* PbSnSTe in R3m: MACE-MPA-0 (machine-learned potential) atomic volume 30.6 Å^3/atom
* Cr6BSnSi in P-6: PET-OMat-S (machine-learned potential) atomic volume 12.3 Å^3/atom
* MnRuO4 in Cmmm: PET-OMat-S (machine-learned potential) atomic volume 10.6 Å^3/atom
* Hf3TaC4 in Pm-3m: DFT-PBE atomic volume 12.2 Å^3/atom
* ScAlO3 (scandium aluminate) in R-3c, at 2.5 GPa: PET-OMAD-S (machine-learned potential) atomic volume 9.3 Å^3/atom; vs observed: ScAlO3 (Pnma) at ambient pressure: volume = 9.30 Å³/atom (diffraction)
* Zn3MgO4 in Cm, -0.5% uniaxial strain along [001]: DFT-PBE atomic volume 12.3 Å^3/atom
* SnPbO2S in P4/mmm: DFT-PBEsol atomic volume 16.9 Å^3/atom
* Ta2O5 (tantalum pentoxide) in I4/mmm, at 5 GPa: DFT-PBE atomic volume 18.4 Å^3/atom; vs observed: Ta2O5 (Pmmm) at ambient pressure: volume = 12.73 Å³/atom (diffraction)
* Fe (iron) in Im-3m: MACE-MPA-0 (machine-learned potential) atomic volume 11.9 Å^3/atom; vs observed: volume = 11.64 Å³/atom (10 K, diffraction)
* Zr2TiPb3O9 in Cmmm: DFT-r2SCAN atomic volume 13.8 Å^3/atom
* Al6GaN7 in R3m, at 5 GPa: DFT-PBEsol atomic volume 10.4 Å^3/atom
* VBC in P-6m2, -1.2% biaxial strain in the (11-20) plane: DFT (LDA) atomic volume 7.2 Å^3/atom
* NbVO5 in Pmn21: PBE+U atomic volume 13.5 Å^3/atom
* TiSn2SiO8 in Cmm2: DFT-PBEsol atomic volume 10.6 Å^3/atom
* HfZr2Nb2N5 in Immm: PET-OMat-S (machine-learned potential) atomic volume 11.6 Å^3/atom
* In4SbP3 in P-43m, +3% biaxial strain in the (001) plane: DFT-r2SCAN atomic volume 28.7 Å^3/atom